DFT results

## defect chalcopyrite cadmium aluminum selenide, at the lattice parameters of MgAl2Se4
r2SCAN results
remark: without LO-TO splitting
ω_max(Γ): 380 cm^-1

## Fe3Ge (space group Fm-3m), -1.2% uniaxial strain along [111]
MACE-MPA-0 (machine-learned potential) results
remark: without LO-TO splitting
ω_max(Γ): 256 cm^-1

## Sc6Bi2SbS3 (space group #12), +0.8% [010] uniaxial strain
MACE-MPA-0 (machine-learned potential) results
remark: without LO-TO splitting
ω_max(Γ): 281 cm^-1

## BeZnGe2As4 (space group #82)
r2SCAN results
remark: without LO-TO splitting
ω_max(Γ): 507 cm^-1

## Ta2PtGa3 (space group #166)
PBEsol results
remark: without LO-TO splitting
ω_max(Γ): 349 cm^-1

## ScCuSnS3 (space group #11), at the lattice parameters of YCuSnS3
r2SCAN results
remark: without LO-TO splitting
ω_max(Γ): 288 cm^-1

## PbSi5C2 (space group #38)
HSE06 results
remark: without LO-TO splitting
ω_max(Γ): 767 cm^-1

## Mg5S4Te (space group #119), +2% biaxial strain in (001), no Poisson relaxation
SG4 results
remark: without LO-TO splitting
ω_max(Γ): 361 cm^-1

## Pt7Ag (space group #225), at the lattice parameters of Pt7Ni
EAM (force field) results
remark: without LO-TO splitting
ω_max(Γ): 212 cm^-1

## NbNi2Cu (space group #123), at the lattice parameters of NbIr2Cu
HSE06 results
remark: without LO-TO splitting
ω_max(Γ): 171 cm^-1

## zinc-blende SiGe (space group F-43m), +3.6% uniaxial strain along [001], other dimensions held
GFN1-xTB (tight binding) results
remark: without LO-TO splitting
ω_max(Γ): 310 cm^-1
experiment: Si0.5Ge0.5 (diamond-type random alloy, Fd-3m): highest zone-centre phonon 490 cm⁻¹ (film, 300 K, Raman scattering)

## Fe2Al3Ga (space group #5), under biaxial strain of -1% in the (001) plane
PBEsol results
remark: without LO-TO splitting
ω_max(Γ): 490 cm^-1

## GaAl2As3 (space group #119), under biaxial strain of -1.2% in the (110) plane
r2SCAN results
remark: without LO-TO splitting
ω_max(Γ): 397 cm^-1

## TlInSeCl6 (space group I-4), -0.8% uniaxial strain along [001]
r2SCAN results
remark: without LO-TO splitting
ω_max(Γ): 290 cm^-1

## PbCd4Se5 (space group #44)
PBEsol results
remark: without LO-TO splitting
ω_max(Γ): 187 cm^-1

## AgNaCu2Se2 (space group #164)
PBEsol results
remark: without LO-TO splitting
ω_max(Γ): 187 cm^-1